Simulation summary

Crystal; Symmetry; Case; Theory; Remark; Result; experiment
CaSn4Te5; I4/mmm; -; HSE06; -; calculated least direct gap 0.55 eV; -
CsCl-type GdRh; -; -; r²SCAN; -; bulk modulus 109 GPa; -
zinc-blende ZnS; -; -; HISS; -; "calculated band gap by HISS 3.92 eV; calculated excess of the least direct gap over the band gap by HISS 0.00 eV"; band gap = 3.6 eV (sphalerite, at Γ)
Heusler ScPd2Sn; Fm-3m; (111) surface; r²SCAN; -; surface energy 1.41 J/m2; -
Hf2Al3C4; P63/mmc; -; r²SCAN; -; "surface energy of the lowest termination of the easiest face at the C-rich limit 1.40 J/m²; work function of the lowest termination of the easiest face at the C-rich limit 4.13 eV"; -
Ca3IrZn2; Pnma; (102)-oriented surface; r²SCAN; -; work function 2.84 eV; -
B2 RhGa; Pm-3m; -; r²SCAN with the RPA's correction; -; mean energy of a set of vacancies with the RPA's correction 0.37 eV; -
Ti3WC4; R-3m; -; r²SCAN; -; volume 10.2 Å³/atom; -
Zn3TeS2; Cc; -; HSE06; -; volume 22.7 Å³/atom; -
chalcopyrite CuGaTe2; I-42d; (102)-oriented surface; r²SCAN+rVV10; -; surface energy 0.54 J/m2; -
NaGdO2; I41/amd; -; PBEsol ΔSCF, scaled to measurement; -; estimated energy of Ce³⁺'s lowest 4f-5d absorption 3.09 eV; -
Sr5Ti2N6; C2/c; -; HSE06; -; volume 18.4 Å³/atom; -
LaFeTeO6; P-31c; neutral missing O atom (VO), O-rich; r²SCAN+U; -; formation energy 3.30 eV; -
AgCuCdSiSe4; I-4; -; r²SCAN; -; volume 23.9 Å³/atom; -
beta-GeS2; -; P substitutional on Ge (PGe); the study of a defect (r²SCAN+rVV10, against HSE06's band edges); -; defect's formation energy in mid-gap, under the growth that favours it 0.40 eV; -
Mg2C3; C2/m; N interstitial (N(i)); r²SCAN; -; "binding energy of one added N atom -1.06 eV; volume that one added N atom takes up 10.6 Å³; change of the cell's net moment with one N atom added 1 μB"; -
Sc6SbSe5; C2/m; -; r²SCAN; -; "shear modulus 45 GPa; Young's modulus 114 GPa"; -
GeSiS4; I-4; (110) surface; the study of adsorption in HSE06 (starting from r²SCAN+rVV10's structures); -; adsorption energy of CO by HSE06 -0.15 eV; -
Ge2TeSe; R-3m; -; r²SCANh; -; magnetic moment 0.00 μB/atom; -
Sc2SiTe; R-3m; -; r²SCAN+rVV10; -; magnetic moment 0.00 μB/atom; -
Heusler ThAu2In; -; (331)-oriented surface; r²SCAN+rVV10; perhaps lowered by a distortion; surface energy 1.29 J/m2; -
Ca3MoO6; R-3; -; r²SCAN, of the electrons alone, at long wavelengths; -; "birefringence 0.050; refractive index 1.999"; -
LaCu4Zn2; I4/mmm; -; r²SCAN+rVV10; -; "shear modulus 42 GPa; Young's modulus 112 GPa"; -
Ti6GaGe; P-6m2; (0001) surface, sites: 1; RPA, on RPBE's structures; -; adsorption energy of F in the RPA -2.84 eV; -
Ti2Ta4Nb5; P-1; (023) surface; r²SCAN; -; surface energy 2.28 J/m2; -
PbTiTeO6; P312; neutral missing O atom (VO), O-rich; r²SCAN; -; formation energy 2.57 eV; -
YIr2Si2; I4/mmm; -; PBEsol; -; "shear modulus 112 GPa; Young's modulus 282 GPa"; -
tetragonal Mn2Sb; P4/nmm; -; r²SCAN; -; formation energy -0.17 eV/atom; formation enthalpy = -27.6 kJ/mol (powder, 298 K, high-temperature direct synthesis calorimetry)
trirutile-type NiTa2O6; -; -; r²SCAN+U; -; "density 8.41 g/cm³; energy above competing phases -35 meV/atom"; -
In2SnS; I-42d; -; QSGW; -; calculated band gap 0.25 eV; -
Hf6CoGa2; P-62m; (21-30)-oriented surface; r²SCAN; -; surface energy 1.97 J/m2; -
Hf5Si4; P41212; dilute Ge impurity; r²SCAN; -; "heat of solution of Ge -0.75 eV; heat of solution of Ge at saturation -0.02 eV; change of volume by one atom of Ge 1.8 Å³"; -